Simulation summary

When B2NP in Pmma is calculated with HSE06+D3(BJ), the computed VBM–CBM gap is 0.7 eV.

When Rb2CaMgAs2 in P-4m2 is calculated with PBEsol, the volume per atom is 31 Å3/atom.

When Ni7Ge in Pmm2 is calculated with r²SCAN (remark: doubtful), the enthalpy of formation is -0.1 eV atom⁻¹.

We ran HSE06 on TaNb7 in I4/mmm and found that its second-order elastic constant C33 is 262.4 GPa, its second-order elastic constant C44 is 20.45 GPa, its Poisson's ratio (Voigt–Reuss–Hill average) is 0.429, its longitudinal sound velocity vl (polycrystalline) is 4.795 km/s, its vt (polycrystal) is 1.693 km/s and its Debye characteristic temperature from elastic data is 219.1 K.

We ran HISS on Cu2Cr3TaS8 in R-3m (collinear up-up-down state) and found that its net spin moment is 0.2 μB per atom.

We ran r²SCAN on MoCuO4 in Cmmm and found that its net spin moment is 0.2 μB per atom.

Measurements on N2 (Pa-3) find an optical gap of 8.5 eV (film, 6 K, VUV absorption). We ran HSE06+D3 on alpha-N in Pa-3 and found that its computed Eg^dir is 9.608 eV.

In experiments on Mo3S4 (R-3) at ambient pressure, the volume is 18.99 Å³/atom (diffraction). We ran SOGGA on Chevrel-phase Mo3S4 (P = 6 GPa) and found that its volume per atom is 17 Å3/atom.